With PET-OMAD-S (machine-learned potential), we obtain for Pb2CdSnSe4 (P2/m) a Hill-averaged shear modulus G_H of 21.42 GPa, an E_VRH of 56.57 GPa, a ν_H of 0.320, a polycrystalline P-wave velocity of 3.265 km s⁻¹, an aggregate shear-wave velocity V_S of 1.678 km s⁻¹ and a Θ_D (elastic) of 188.3 K. With HISS, we obtain for ZrTaFe2 (P4/mmm) a magnetization M of 0.89 Bohr magnetons per atom. With MS0, we obtain for Pt2Cd (P-3m1) a mean density of states in a window of roughly ±0.2 eV centred on E_F of 0.514 states/eV per atom and a Fermi velocity averaged over the Fermi surface of 6.420 10⁵ m/s. With rVV10, we obtain for BiSb3P4Te4 (P1) a Hill-averaged shear modulus G_H of 8.93 GPa, an E_VRH of 23.23 GPa and a ν_H of 0.300. Calculations on Ge2Sn (Imm2) with TASK yield a calculated energy band gap of 0.00 eV. Calculations on GaAl2NP2 (Imm2) (at 1.5 GPa) with DFT-PBEsol (remark: without LO-TO splitting) yield a maximum zone-center phonon frequency (no LO-TO splitting) of 704 1/cm. Calculations on ScKTe2 (R3m) with DFT-PBEsol yield a formation energy of -1.14 eV per atom. With B1WC, we obtain for SnSi3 (Pmmn) (-0.75% biaxial strain in the (010) plane) a calculated energy band gap of 0.88 eV. With DFT (LDA), we obtain for tetradymite (Bi2Te2S) (R-3m) (remark: without LO-TO splitting) a maximum zone-center phonon frequency (no LO-TO splitting) of 194 1/cm. Calculations on Sc3IrGa2AlGe2 (Amm2) with DFT-PBEsol yield a compression modulus of 115 GPa. With MACE-MPA-0 (machine-learned potential), we obtain for BaCuSn (P6_3/mmc) a wavenumber of the lowest-lying optical phonon at the Brillouin zone centre (negative if imaginary) of 49.71 1/cm. With PET-OMAD-S (machine-learned potential), we obtain for TiWAu (P-3m1) a compression modulus of 191 GPa. Calculations on Zr2VFe3 (R-3m) (under an applied pressure of 4 GPa) with DFT (r2SCAN) (remark: doubtful) yield a wavenumber of the lowest-lying optical phonon at the Brillouin zone centre (negative if imaginary) of 159.8 1/cm. With SevenNet-0 (machine-learned potential), we obtain for Ti2MoNi (P4/mmm) a C44 of 1.21 GPa, a ν_H of 0.476, a polycrystalline P-wave velocity of 5.332 km s⁻¹, an aggregate shear-wave velocity V_S of 1.143 km s⁻¹ and a Θ_D (elastic) of 158.1 K. Calculations on Na2BeS2 (Ibam) with hybrid DFT (HSE06) yield a calculated energy band gap of 4.64 eV. With DFT (r2SCAN), we obtain for chalcopyrite MgSiAs2 (under an applied pressure of 2 GPa) a unit-cell edge length a of 5.875 angstrom, a c of 10.53 angstrom, a ρ of 3.695 g/cm^3, a mean nearest-neighbour distance of 2.402 angstrom, a shortest Si nearest-neighbour distance of 2.340 angstrom and a distance from silicon to the furthest atom in its first coordination sphere of 2.340 angstrom. Measurements on MgSiAs2 (I-42d) at ambient pressure find a = 5.908, c = 10.6 Å. With MACE-MPA-0 (machine-learned potential), we obtain for Ba4Li3AgP4 (Imm2) an atomic volume of 25.7 A^3/atom. With rVV10, we obtain for NbWSeTe3 (P3m1) a formation energy of -0.28 eV per atom. With rVV10, we obtain for YPSe4 (P-1) (at 1 GPa) an atomic volume of 26.2 A^3/atom. With PET-OMAD-S (machine-learned potential), we obtain for Sc3Pd2Ga3Si (P-62m) a formation energy of -0.78 eV per atom. Calculations on Ag2Ga2SSe3 (C2) (-0.8% isotropic strain within the (001) plane) with DFT-PBEsol yield a wavenumber of the lowest-lying optical phonon at the Brillouin zone centre (negative if imaginary) of 21.81 1/cm. With DFT-PBEsol, we obtain for Hf3Sb (Pm-3m) a compression modulus of 122 GPa. Calculations on Be3ZnSeTe3 (Pm) (-2% isotropic strain within the (100) plane) with DFT-PBEsol (remark: without LO-TO splitting) yield a maximum zone-center phonon frequency (no LO-TO splitting) of 541 1/cm. With vdW-DF-cx, we obtain for Mg4IrCu (I422) (under an applied pressure of 7.5 GPa) an atomic volume of 16.7 A^3/atom.